Computed values

* AlCrN$_{4}$Zn$_{3}$ in P2/m: r2SCAN cell volume per atom 10.7 Å^3/atom
* NbO$_{6}$V$_{2}$ in P2$_{1}$/c: r2SCAN+U cell volume per atom 10.7 Å^3/atom
* TiNb3S6 in P6322: r2SCAN cell volume per atom 18.2 Å^3/atom
* In$_{2}$S$_{5}$Zn$_{2}$ in R3m: optB86b-vdW cell volume per atom 22.1 Å^3/atom [expt.: volume = 22.00 Å³/atom (diffraction)]
* LaS$_{5}$SiY in P4/nmm: r2SCAN+rVV10 cell volume per atom 21.1 Å^3/atom
* Mn$_{3}$Se$_{5}$Si in C222: r2SCAN+rVV10 cell volume per atom 24.4 Å^3/atom
* AlCo$_{2}$ in Pnma, spin polarization neglected: r2SCAN cell volume per atom 11.0 Å^3/atom
* C$_{3}$N$_{6}$Y$_{2}$ in C2/m: r2SCAN cell volume per atom 12.8 Å^3/atom
* AlCr$_{2}$Ti in Fm$\bar{3}$m: r2SCAN cell volume per atom 14.7 Å^3/atom
* MnSi in P2$_{1}$/c: r2SCAN cell volume per atom 11.7 Å^3/atom [expt.: MnSi (P213): volume = 11.82 Å³/atom (diffraction)]
* CMg in P4$_{2}$/mnm: r2SCAN+rVV10 cell volume per atom 14.4 Å^3/atom
* LiO$_{3}$ in P4$_{2}$nm: r2SCAN+rVV10 cell volume per atom 11.0 Å^3/atom [expt.: LiO3 (Imm2): volume = 9.78 Å³/atom (diffraction)]